Computed values

Compound, Symmetry, System, Method, Remark, Result, lab value
Li3AgAuF5, "Imm2, #44", -, r²SCAN, doubtful: it includes the strain energy of another functional's geometry, mixing energy relative to Li3Ag2F5 and Li3Au2F5 in the Immm structure 30.38 meV per atom, -
Sc2AlGaN4, "Cm, #8", -, r²SCAN, doubtful: it includes the strain energy of another functional's geometry, mixing energy relative to ScAlN2 and ScGaN2 in the C2/m structure 3.206 meV per atom, -
Rb2MoAgCl6, Fm-3m, "S substituting for Cl, 1 in 18", GGA-PBE, doubtful: it includes the strain energy of another functional's geometry, substitution energy E_sub 1.32 eV, -
Hf3TiC4, R-3m, "neutral Hf vacancy (site 1 of 2), 32-atom cell, from the pure elements", GGA-PBE, doubtful: it includes the strain energy of another functional's geometry, formation energy E_f 9.57 eV, -
W2MoS5Se, -, two-dimensional structure, r²SCAN+D3(BJ), doubtful, EA 4.19 eV, -
GeSb2Te4 (GST124), "R-3m, #166", "(10-11)-oriented surface, 3.7 Å film", GGA-PBEsol, -, mean NN distance 2.878 Å; film thickness t from the outermost nuclear positions 3.965 Å; minimum distance between any two atoms 2.831 Å, -
rutile tin dioxide (100) surface, "P42/mnm, #136", 9.7 Å film, HSE06@PBE, "doubtful: the step to a band edge, which was taken from another method's bands, may not hold here", ionization energy 9.33 eV, "SnO2 (rutile, P42/mnm): ionisation energy = 8.5 eV"
MoRuN2, P63/mmc, "neutral Mo vacancy, 32-atom cell", LDA, -, density of states within about 0.4 eV of the Fermi energy 0.697 states/eV per atom, -
TaS2 (tantalum disulfide), "R-3m, #166", "two-dimensional structure, 1 layer", rev-vdW-DF2, -, density of states within about 0.2 eV of the Fermi energy 0.487 states/eV per atom, -
KAgBr2, "P-3m1, #164", -, GGA-PBEsol, -, E_f -1.08 eV per atom, -
SrAl2Si2, "P-3m1, #164", "neutral Sr_i center, 45-atom cell, from the pure elements", PBE+D4, doubtful: it includes the strain energy of another functional's geometry, formation energy E_f 1.39 eV, -
rock-salt erbium phosphide, -, -, GGA-PBEsol, not the ground state, a 5.555 Å; mass density 7.683 g/cm³; mean NN distance 2.777 Å; minimum distance between any two atoms 2.777 Å, "a = 5.6 Å (powder), density = 7.472 g/cm³ (X-ray)"
TiAgZn3P4, "P-43m, #215", "C_P center, 1 in 16", r²SCAN, -, substitution energy E_sub 2.86 eV, -
YCl, -, sheet, r²SCAN, -, density of states within about 0.4 eV of the Fermi energy 1.111 states/eV per atom, -
AgCl (silver chloride), "Immm, #71", "neutral Va_Cl center, under +3% of biaxial strain in the (110) plane, 32-atom cell", GGA-PBE, -, average outward relaxation of the first-neighbor shell around the defect -0.736 Å; largest atomic shift in the host crystal 0.767 Å, -
Mg3Ni20B6, "Fm-3m, #225", "neutral Ni_i center, 29-atom cell, from the pure elements", r²SCAN, doubtful: it includes the strain energy of another functional's geometry, formation energy E_f 2.47 eV, -
ordered Hg0.5Zn0.5Se (10-10) surface, "P63mc, #186", 10.8 Å film, r²SCAN+D3(BJ), -, EA 4.69 eV, -
rock-salt zinc oxide (110) surface, "Fm-3m, #225", 9.1 Å film, GGA-PBE, doubtful: the gap is so narrow that the bands may be crossed or inverted, calculated lowest direct band-gap energy E_dir 0.042 eV, bulk ZnO (P63mc): band gap = 3.2 eV (bulk)
GeSb2Se2Te2, "R3m, #160", "Pb_Sb center (next to 6 Se), 1 in 8", rVV10, -, substitution energy E_sub -0.51 eV, -
rutile magnesium fluoride, "P42/mnm, #136", "Au_Mg center, under +1.5% of biaxial strain in the (001) plane, 1 in 8", GGA-PBE, -, substitution energy E_sub 9.07 eV, -
CuCrS2 (copper chromium disulfide), "R3m, #160", "Co_Cr center, under +3% of biaxial strain in the (0001) plane, 14.3% Co", GGA-PBEsol, -, a 3.565 Å; lattice parameter c 17.63 Å; average distance from the impurity site to the 7 nearest atoms 2.371 Å; lattice volume change on a per-atom basis -0.769 %, -
Al6C3N2, "R-3m, #166", "O_N center, 1 in 6", GGA-PBE, "doubtful: the moment doesn't fit the electron count, so bands are partly filled on this k-mesh", net spin magnetisation per cell 0.555 μB; max. atomic spin moment ms 0.013 μB, -
Ga4AlSb5, Imm2, -, PET-OMat-S (machine-learned potential), -, volume 30.1 Å³ per atom, -
ordered PtGe0.5Si0.5, "P21/m, #11", -, LDA, doubtful: it includes the strain energy of another functional's geometry, E_f -0.61 eV per atom, -
In2AlPSb2 (010) surface, "Cm, #8", 4.4 Å film, PBE+D3(BJ), -, ionization energy 5.08 eV, -
Ti3Cr2N5 (100) surface, "C2/m, #12", 12.6 Å film, GGA-PBEsol, -, vacuum work function 4.57 eV, -
LiAg3 (100) surface, "I4/mmm, #139", 5.9 Å film, LDA, doubtful, density of states within about 0.2 eV of the Fermi energy 0.366 states/eV per atom, -
CdI2, R3m, "sheet, 1 layer", r²SCAN+rVV10, -, hole eff. mass (directional harmonic avg.) 0.751 mₑ, -
BiYO3 (11-20) surface, "P3m1, #156", 5.6 Å film, GGA-PBE, -, EA 1.86 eV, -
SnSi2, "Cm, #8", -, GGA-PBEsol, -, bulk modulus B 70 GPa, -
ordered InSe0.5S0.5 (100) surface, "Pmn21, #31", 8.1 Å film, LDA, -, ionization energy 5.65 eV, -
Ti5SiN8, "I-4, #82", "Sb_Ti center (site 1 of 2), 1 in 10", mBJ, -, calculated maximum gap around the Fermi energy 1.882 eV; calculated HOMO-LUMO gap 0.000 eV, -